DFT results

Formula  Space group  System  Method  Remark  Result  expt.
SrInClBr2  P21/m  neutral In_Br defect (4-fold site), 30-atom host supercell  HSE06  doubtful: the cell, or its vacuum, may be too small for this result  calculated maximum gap around the Fermi energy 1.027 eV; calculated electronic gap between occupied and empty levels 0.605 eV  -
ScTaCo2Bi2  Pmn21  -  HSE06  -  calculated maximum gap around the Fermi energy 1.064 eV; calculated electronic gap between occupied and empty levels 1.064 eV  -
CsYIn2Cl6  R3  Tl_In defect (site 2 of 2), 1 in every 6 substituted  HSE06  -  calculated maximum gap around the Fermi energy 4.211 eV; calculated electronic gap between occupied and empty levels 4.211 eV  -
Sr2CaWO6  P21/c  -  HSE06  -  calculated maximum gap around the Fermi energy 4.706 eV; calculated electronic gap between occupied and empty levels 4.706 eV  band gap 3.51 eV (double perovskite, powder, optical gap quoted from earlier work)
titanium disulfide (TiS2)  I4/m  neutral V_Ti defect, 36-atom host supercell  vdW-DF  -  calculated maximum gap around the Fermi energy 0.677 eV; calculated electronic gap between occupied and empty levels 0.677 eV  TiS2 (P-3m1): band gap 0.3 eV (give or take 0.1, an indirect gap, at an unstated temperature, by angle-resolved photoemission, on a nearly stoichiometric sample)
germanium selenide (GeSe)  -  Al_Ge defect in a sheet, 3.7% Al doping  r2SCAN+rVV10  -  calculated maximum gap around the Fermi energy 1.478 eV; calculated electronic gap between occupied and empty levels 1.478 eV  -
Mg3Sn2ZnO6  Pm  neutral V_Sn defect (site 1 of 2), 24-atom host supercell  evGW@r2SCAN  doubtful  calculated maximum gap around the Fermi energy 2.204 eV  -
B3Si  Imma  -  TPSS  -  calculated maximum gap around the Fermi energy 1.457 eV; calculated electronic gap between occupied and empty levels 1.457 eV  band gap 2.0 eV (diffuse reflectance)
ZnN6  C2  Au_Zn defect, 12.5% Au doping  LDA  -  calculated maximum gap around the Fermi energy 2.480 eV; calculated electronic gap between occupied and empty levels 0.230 eV  -
M'-type lutetium tantalate  -  Pd_Lu defect, 1 in every 4 substituted  HSE06  -  calculated maximum gap around the Fermi energy 1.776 eV; calculated electronic gap between occupied and empty levels 1.539 eV; M_tot per cell 1 Bohr magnetons; max. atomic spin moment ms 0.642 Bohr magnetons  -
scheelite-type BaWO4  I41/a  Ni substituting for W, 1 in 8  HISS  doubtful  calculated maximum gap around the Fermi energy 2.925 eV  -
Sc5Al3N8  Pmmm  -  LDA  -  calculated maximum gap around the Fermi energy 0.266 eV; calculated electronic gap between occupied and empty levels 0.266 eV  -
BaMg2MnSe4  Cmcm  neutral Kr interstitial, 32-atom cell  HSE06  -  calculated maximum gap around the Fermi energy 2.416 eV; calculated electronic gap between occupied and empty levels 2.416 eV; M_tot per cell 0.000 Bohr magnetons; max. atomic spin moment ms 4.406 Bohr magnetons  -
Al6As5Sb  R3  neutral Sb_i defect, 48-atom host supercell  HSE06  -  calculated maximum gap around the Fermi energy 0.710 eV; calculated electronic gap between occupied and empty levels 0.583 eV; M_tot per cell 1 Bohr magnetons; max. atomic spin moment ms 0.194 Bohr magnetons  -
copper(I) tetraiodomercurate(II) (Cu2HgI4)  P-42m  S_I defect, 1 in every 16 substituted  HSE06  doubtful: a missing or small moment may come from starting with too little spin, or none  calculated maximum gap around the Fermi energy 1.379 eV; calculated electronic gap between occupied and empty levels 0.000 eV  Cu2HgI4 (I-42m): band gap 1.96 eV (film, optical measurement)
AgHg2GaSe4  I-42m  neutral V_Hg defect, 32-atom host supercell  HSE06  -  calculated maximum gap around the Fermi energy 0.820 eV; calculated electronic gap between occupied and empty levels 0.000 eV  -
GeS2  I-42d  -  PBEsol  -  calculated maximum gap around the Fermi energy 2.380 eV; calculated electronic gap between occupied and empty levels 2.380 eV  GeS2 (phase not stated): band gap 3.4 eV
HfSnO4  Pmmm  -  vdW-DF-cx  -  calculated maximum gap around the Fermi energy 2.059 eV; calculated electronic gap between occupied and empty levels 2.059 eV  -
Ca4IrO6  R-3c  -  LDA  -  calculated maximum gap around the Fermi energy 2.425 eV; calculated electronic gap between occupied and empty levels 0.000 eV  -
calcium oxide (CaO)  -  Au_Ca defect, 1 in every 16 substituted  HSE06  -  calculated maximum gap around the Fermi energy 2.706 eV; calculated electronic gap between occupied and empty levels 0.000 eV; M_tot per cell 1 Bohr magnetons; max. atomic spin moment ms 0.384 Bohr magnetons  undoped CaO (Fm-3m): band gap 7.0 eV
ScSbO4  P21/c  neutral V_Sb defect, 24-atom host supercell  HSE06  -  calculated maximum gap around the Fermi energy 2.276 eV; calculated electronic gap between occupied and empty levels 2.276 eV; M_tot per cell 5 Bohr magnetons; max. atomic spin moment ms 1.101 Bohr magnetons  -
AgPS  Pnma  Te_S defect, 1 in every 8 substituted  M06-SX  -  calculated maximum gap around the Fermi energy 0.639 eV; calculated electronic gap between occupied and empty levels 0.639 eV  -
AgBO2 (silver metaborate)  C2/m  zinc at the boron position, 1 in every 8 substituted  PBEsol  -  calculated maximum gap around the Fermi energy 1.558 eV; calculated electronic gap between occupied and empty levels 0.000 eV  -
GaAlO3  Cm  -  HSE06  -  calculated maximum gap around the Fermi energy 4.788 eV; calculated electronic gap between occupied and empty levels 4.788 eV  GaAlO3 (alloy, R-3c): band gap 6.45 eV (film, XPS energy-loss onset)
NaTaN2  I-42d  neutral V_Na defect, 32-atom host supercell  revPBE0  doubtful: the run may have ended in a false, metastable or unconverged electronic or spin state  calculated maximum gap around the Fermi energy 3.512 eV; calculated electronic gap between occupied and empty levels 0.000 eV; max. atomic spin moment ms 0.166 Bohr magnetons  -
tetragonal hafnium oxide  -  W_Hf defect, 25% W doping  HSE06  -  calculated maximum gap around the Fermi energy 2.902 eV; calculated electronic gap between occupied and empty levels 2.902 eV; M_tot per cell 2 Bohr magnetons  undoped HfO2 (phase not stated): band gap 5.5 eV (approximate)
InGa2P2As  Pmm2  S_As defect (next to 4 Ga), 1 in every 4 substituted  HSE06  -  calculated maximum gap around the Fermi energy 1.287 eV; calculated electronic gap between occupied and empty levels 0.000 eV  -
In2Ga2SnO8  C2/m  -  HSE06  doubtful: it relaxed to a cell whose proportions differ from the given one's by over 8%  calculated maximum gap around the Fermi energy 3.048 eV; calculated electronic gap between occupied and empty levels 3.048 eV  -
Cd2HgS3  P63mc  neutral H_i defect, 36-atom host supercell  HSE06  doubtful: the k-mesh, or the interpolation on it, may be too coarse  calculated maximum gap around the Fermi energy 0.864 eV  -
Al4As3Sb  I-42m  -  DSH  -  calculated maximum gap around the Fermi energy 1.846 eV; calculated electronic gap between occupied and empty levels 1.846 eV  -
CsAgTeS3  P21/c  Cd_Ag defect, 1 in every 4 substituted  HSE06  doubtful  calculated maximum gap around the Fermi energy 1.790 eV; M_tot per cell 1 Bohr magnetons  undoped CsAgTeS3 (β-KAgTeS3 type): band gap 2.4 eV
Li2H2Zn2C2SeO7  Cm  two widely spaced dopants  HSE06  -  calculated maximum gap around the Fermi energy 4.168 eV; calculated electronic gap between occupied and empty levels 4.168 eV; defect pairing energy (negative when pairing is favourable) -0.468 eV  -